When Mn3Fe2Co2 [R-3m] is calculated with PBEsol+DMFT, the theoretical electronic band gap is 0.0 eV.

We ran PBEsol+DMFT on TiZr2Mg [P4/mmm] and found that its theoretical electronic band gap is 0.0 eV.

We ran rev-vdW-DF2 on InGa2TeSe2 [Cm] and found that its theoretical electronic band gap is 0.2 eV.

When Sr3NBi(11-20) [P63/mmc] (14.5 Å thick) is calculated with N12, the theoretical electronic band gap is 0.0 eV. Experimentally, bulk Sr3NBi (Pm-3m) has a band gap of 0.89 eV (powder, diffuse reflectance).

When Ba2SeH2 [I4/mmm] is calculated with LDA, the theoretical electronic band gap is 1.9 eV.

We ran BEEF-vdW on Ti2CaSrO6 [I-42m] and found that its theoretical electronic band gap is 2.2 eV.

We ran r2SCAN on inverse perovskite Ba3PbO [Pm-3m] and found that its theoretical electronic band gap is 0.0 eV.

We ran HISS on Mo2WTa3 [P4/mmm] and found that its theoretical electronic band gap is 0.0 eV.

When Li2BrI(010) [Cm] (6.5 Å thick) is calculated with HISS, the theoretical electronic band gap is 5.9 eV.

When Ir2SrSi2(100) [I4/mmm] (4.1 Å thick) is calculated with PBEsol, the theoretical electronic band gap is 0.0 eV.

We ran optB88-vdW on AlGa3N4(11-20) [R3m] (7.9 Å thick) and found that its theoretical electronic band gap is 1.7 eV. In the lab, Al0.25Ga0.75N (alloy, amorphous) shows an optical gap of 4.1 eV (film, from transmission cutoff near 300 nm, UV-visible transmission).

We ran LDA on GaMgAs(100) [C2] (7.4 Å thick) and found that its theoretical electronic band gap is 0.2 eV.

When the (001) surface of CsInBr2 [C2/c] (13.3 Å film) is calculated with r2SCAN, the theoretical electronic band gap is 2.8 eV.

When Sr2TeH2 [I4/mmm] is calculated with HSE06, the theoretical electronic band gap is 2.4 eV.

We ran HSE12s on Ag2GeSTe2(010) [Cmc21] (10.9 Å thick) and found that its theoretical electronic band gap is 1.2 eV.

When MgCaS2 [Pmmn] is calculated with GAM, the theoretical electronic band gap is 2.3 eV.

We ran HSE06 on Au2PdSn [I-4m2] and found that its theoretical electronic band gap is 0.0 eV.

When Zn3AgRh2(010) [Cmmm] (19.0 Å thick) is calculated with HSE06, the theoretical electronic band gap is 0.0 eV.

We ran r2SCAN+D3(BJ)-ATM on Zr2N2O(110) [C2/m] (11.7 Å thick) and found that its theoretical electronic band gap is 1.9 eV.

We ran HSE06 on the (110) surface of Sn2GeSi [I-42d] (6.4 Å film, hydrogen-capped) and found that its theoretical electronic band gap is 1.8 eV.

We ran r2SCAN on RuZr6S [P-1] and found that its theoretical electronic band gap is 0.0 eV.

When L12 SnPt3(311) (6.0 Å thick) is calculated with HSE06, the theoretical electronic band gap is 0.0 eV.

We ran PBEsol on AlIn4PSb4(100) [Imm2] (8.9 Å thick) and found that its theoretical electronic band gap is 0.8 eV.

When CuPtSc(100) [I4mm] (5.0 Å thick) is calculated with HSE06, the theoretical electronic band gap is 0.0 eV.